How well do first-principles methods describe Ti5Si4 (P41212)?

Lattice constant c: calculated: DFT (r2SCAN) 12.15 Å | experiment: 12.19 Å (tetragonal, Zr5Si4 type); 12.171 Å
Formation energy: calculated: PET-MAD-S 1.6 (machine-learned potential) -0.84 eV/atom; hybrid DFT (HSE06) -0.86 eV/atom; DFT (PBEsol) -0.867 eV/atom; DFT (r2SCAN) -0.819 eV/atom; MACE-MPA-0 (machine-learned potential) -0.795 eV/atom | experiment: -707 kJ/mol, or -0.814 eV/atom (formation enthalpy, direct reaction calorimetry)
Young's modulus: calculated: DFT (r2SCAN) 250 GPa; DFT (PBEsol) 251 GPa | experiment: 241 GPa (polycrystal, nanoindentation at 50 mN)
Density: calculated: DFT (PBEsol) 4.38 g/cm³; DFT (r2SCAN) 4.3 g/cm³ | experiment: 4.25 g/cm³ (tetragonal)
Lattice constant a: calculated: DFT (r2SCAN) 6.686 Å | experiment: 6.713 Å (tetragonal, Zr5Si4 type)